Computed values

PET-OMat-S+D3(BJ) (machine-learned potential) run on GaAl4As5 (space group R3m) finished: bulk modulus K = 72 GPa
rSCAN run on IrNi3Si4 (space group Pm) (remark: doubtful: it includes the strain energy of another functional's geometry) finished: formation energy per atom = -0.54 eV/atom
DFT (PBEsol) run on MnFeTe2 (space group P-3m1), +1% biaxial strain in the (0001) plane, other dimensions held finished: mean density of states in a window of roughly ±0.2 eV centred on EF = 0.531 states/eV per atom, spin polarization near the Fermi level = 20.13 %, maximum local spin moment = 3.481 μ_B, E_strain = 2.091 meV per atom, mean in-plane normal stress in the tension-positive convention = 1.954 GPa
DFT (PBEsol) run on BaTiSe3 (space group Amm2, No. 38) finished: ρ_calc = 5.550 g/cc, mean nearest-neighbor separation = 2.613 Å, lattice parameter along the a axis = 4.957 Å, unit-cell edge length b = 7.080 Å, lattice parameter c = 7.197 Å, d_avg (Se site to first-shell neighbours) = 2.449 Å
PW91 run on Al2SeS, sheet (remark: doubtful) finished: electron affinity (EA) = 4.04 eV
DFT (PBEsol) run on WNb2 (space group Fmmm, No. 69), constrained to the WMo2 lattice finished: mean nearest-neighbor separation = 2.695 Å, mean Nb-site bond distance (CN = 8) = 2.726 Å
AM05 run on Fe2Co3Ag3 (space group P4mm) finished: magnetization M = 1.33 μB per atom
revPBE run on W2Ir3Cu3 (space group P-4m2, No. 115), at 15 gigapascals finished: mean density of states in a window of roughly ±0.2 eV centred on EF = 0.864 states/eV per atom
DFT-LDA run on Al3B5As8 (space group Cm, No. 8) finished: formation energy per atom = 0.06 eV/atom
DFT (PBE) run on InGaAs2 (space group R3m) finished: lattice parameter along the a axis = 4.224 Å, lattice parameter c = 41.48 Å, ρ_calc = 5.200 g/cc, mean nearest-neighbor separation = 2.551 Å, shortest Ga–neighbor distance in the first coordination shell = 2.487 Å, longest Ga–X distance (X = first-shell neighbor) = 2.559 Å
HSE06 hybrid DFT run on ordered Hf0.5Zr0.5S2, sheet finished: ionization potential = 6.93 eV
DFT (PBE) run on CaFe2S4 (space group I41/amd, No. 141) finished: atomic volume = 18.5 Å³ per atom
PW91 run on LaTiO2S (space group P4/mmm) (remark: doubtful: it includes the strain energy of another functional's geometry) finished: formation energy per atom = -2.59 eV/atom
DFT (PBEsol) run on MnSbO3 (space group R3m, No. 160), under biaxial strain of -3% in the (0001) plane, other dimensions fixed finished: mean nearest-neighbor separation = 1.944 Å, shortest Sb–neighbor distance in the first coordination shell = 2.089 Å, longest Sb–X distance (X = first-shell neighbor) = 2.089 Å
LAK run on ScNbO4 (space group Cmmm, No. 65), under uniaxial strain of +1.5% in the [100] direction, other dimensions fixed finished: computed minimum direct band gap = 2.647 eV; vs experiment: unstrained ScNbO4 (monoclinic wolframite-type, P2/c): band gap = 4.8 eV (powder, UV-vis diffuse reflectance)
SevenNet-0 (machine-learned potential) run on YGaAl2O6 (space group R3, No. 146) finished: formation energy per atom = -2.80 eV/atom
DFT-LDA run on Ca3NAs (space group Pm-3m) finished: frequency of the lowest Γ-point optical mode (negative values denote imaginary frequencies) = 92.44 cm-1
DFT (PBEsol) run on Ru3Co (space group P-6m2, No. 187) finished: directionally averaged resistivity–mean free path product = 5.232 10⁻¹⁶ Ω m²
DFT (PBE) run on Zn6SnSe7 (space group I4/mmm, No. 139) finished: mean density of states in a window of roughly ±0.4 eV centred on EF = 0.157 states/eV per atom
SevenNet-0 (machine-learned potential) run on GeSc2Se2Te2 (space group I-4m2, No. 119) finished: atomic volume = 26.8 Å³ per atom
DFT (PBEsol) run on bct Sn (space group I4/mmm, No. 139) finished: Debye temperature ΘD from the average sound velocity = 149.6 K; vs experiment: Sn (I41/amd): Debye temperature = 200 K (calorimetric, limit T to 0 K)
PET-MAD-S 1.6+D3(BJ) (machine-learned potential) run on ordered Cd0.5Hg0.5Br2 (space group P-4m2, No. 115), biaxially strained by +1.5% in the (001) plane finished: atomic volume = 33.0 Å³ per atom
GFN1-xTB (tight binding) run on hexagonal close-packed Ti finished: frequency of the lowest Γ-point optical mode (negative values denote imaginary frequencies) = 152.0 cm-1
DFT (PBEsol) run on Ba2ZrSnO6 (space group P4/mmm), -3% uniaxial strain along [001], other dimensions held finished: mean nearest-neighbor separation = 2.210 Å, shortest Zr–neighbor distance in the first coordination shell = 2.027 Å, longest Zr–X distance (X = first-shell neighbor) = 2.087 Å